{"formula": "tetragonal MoWO5", "sg": "I4mm, no. 107", "xc": "optB88-vdW", "DOS within ~0.2 eV of EF [states/eV per atom]": 0.420}
{"formula": "rhombohedral ZrYS2", "sg": "R-3m, no. 166", "case": "under 12 GPa pressure", "xc": "DFT-PBE", "volume strain εV [%]": -8.481}
{"formula": "rhombohedral Ta2LiKO6", "sg": "R32, no. 155", "xc": "DFT-PBEsol", "remark": "doubtful", "lattice parameter c [angstrom]": 13.76}
{"formula": "Ba2Si", "sg": "Fm-3m", "case": "+1.5% biaxial strain in the (001) plane, other dimensions held", "xc": "DFT-PBE", "calculated Eg [eV]": 0.00}
{"formula": "trigonal SnVZr2Se8", "sg": "P-3m1, no. 164", "xc": "vdW-DF-cx", "DOS within ~0.4 eV of EF [states/eV per atom]": 0.339, "spin polarisation near the Fermi level [%]": 55.93, "maximum site-projected spin moment [Bohr magnetons]": 1.379}
{"formula": "monoclinic ordered Ga0.5Al0.5N", "sg": "Pm, no. 6", "xc": "DFT-PBE", "minimum distance from Ga to any other atom [angstrom]": 1.954}
{"formula": "tetragonal chromium(II) oxide (CrO)", "sg": "P42/mmc, no. 131", "case": "under biaxial strain of +0.8% in the (001) plane", "xc": "DFT-r2SCAN", "magnetic moment [μB per atom]": 0.00}
{"formula": "orthorhombic NbFeLiO4", "sg": "Imma, no. 74", "case": "uniaxial strain ε = -1.2% along [100]", "xc": "DFT (LDA)", "volume per atom [Å^3/atom]": 10.6}
{"formula": "monoclinic CrBeCsF6", "sg": "P21/m, no. 11", "xc": "DFT-r2SCAN", "maximum site-projected spin moment [Bohr magnetons]": 2.860}
{"formula": "rhombohedral Ga3Al4P5As2", "sg": "R3m, no. 160", "xc": "PET-OMAD-S (machine-learned potential)", "single-crystal elastic constant C44 [GPa]": 36.85, "polycrystalline Poisson's ratio ν (Hill average)": 0.270, "empirically predicted hardness HV [GPa]": 6.327, "speed of sound (longitudinal, polycrystalline) [km/s]": 6.151, "vt (polycrystal) [km/s]": 3.455, "Debye temperature ΘD from the average sound velocity [K]": 414.8}
{"formula": "CaMg2N2", "sg": "P-3m1", "xc": "r2SCAN+D4", "Debye temperature ΘD from the average sound velocity [K]": 741.2}
{"formula": "MgAgAs-type NiLuSb", "case": "under biaxial strain of +1.2% in the (111) plane", "xc": "DFT (LDA)", "energy relative to the unstrained structure [meV per atom]": 3.213, "half-trace of the in-plane stress tensor (compression negative) [GPa]": 2.625}
{"formula": "AlGa4BN6", "sg": "P3m1", "xc": "MACE-MPA-0 (machine-learned potential)", "remark": "without LO-TO splitting", "highest phonon wavenumber at q = 0 (without LO–TO splitting) [cm⁻¹]": 986}
{"formula": "Y2AgGa", "sg": "P4/mmm", "case": "at 1.5 GPa", "xc": "DFT-PBEsol", "remark": "without LO-TO splitting", "highest phonon wavenumber at q = 0 (without LO–TO splitting) [cm⁻¹]": 163}
{"formula": "monoclinic LiSbS2", "sg": "C2/c, no. 15", "case": "uniaxial strain ε = +1.6% along [010]", "xc": "r2SCAN+D3(BJ)", "energy relative to the unstrained structure [meV per atom]": 0.732, "tension-positive uniaxial stress [GPa]": 0.717}
{"formula": "orthorhombic ordered SnS0.5Se0.5", "sg": "Pmn21, no. 31", "case": "under biaxial strain of +1.5% in the (010) plane", "xc": "rev-vdW-DF2", "cell length a [angstrom]": 4.174, "lattice constant b [angstrom]": 11.42, "lattice parameter c [angstrom]": 4.469, "density [g cm⁻³]": 5.431, "mean nearest-neighbour (NN) spacing [angstrom]": 2.711, "min. S–1NN distance [angstrom]": 2.637}
{"formula": "monoclinic GaInO3", "sg": "Cm, no. 8", "case": "-3.6% [010] uniaxial strain, lateral dimensions fixed", "xc": "DFT-PBE", "mean nearest-neighbour (NN) spacing [angstrom]": 1.956, "min. O–1NN distance [angstrom]": 1.891}
{"formula": "orthorhombic Sn5Nb2Fe2V2", "sg": "Ibam, no. 72", "xc": "DFT-PBE", "cell length a [angstrom]": 8.497, "lattice constant b [angstrom]": 17.47, "lattice parameter c [angstrom]": 5.353}
{"formula": "kyanite (Al2SiO5)", "experiment": "volume 9.13 Å³/atom (diffraction)", "xc": "PET-OMAD-S (machine-learned potential)", "volume per atom [Å^3/atom]": 9.3}
{"formula": "tetragonal NbTi2N3", "sg": "I4/mmm, no. 139", "case": "under biaxial strain of +2.25% in the (001) plane", "xc": "DFT-r2SCAN", "perpendicular strain ε⊥ along the (001) normal [%]": -0.953}
{"formula": "rhombohedral IGZO (InGaZnO4)", "sg": "R3m, no. 160", "xc": "DFT-PBEsol", "formation enthalpy [eV atom⁻¹]": -1.72}
{"formula": "Ge7C", "sg": "P-43m", "xc": "GFN1-xTB (tight binding)", "volume per atom [Å^3/atom]": 21.3}
{"formula": "trigonal MoTiN2", "sg": "P-3m1, no. 164", "xc": "DFT (LDA)", "softest optical mode frequency at q = 0 (negative if unstable) [cm⁻¹]": 241.3}
{"formula": "cubic CdGaYEr", "sg": "F-43m, no. 216", "xc": "DFT-PBEsol", "density [g cm⁻³]": 7.735, "mean nearest-neighbour (NN) spacing [angstrom]": 3.126, "cell length a [angstrom]": 7.220, "⟨dNN⟩ (Ga site, 8-fold coordination) [angstrom]": 3.126}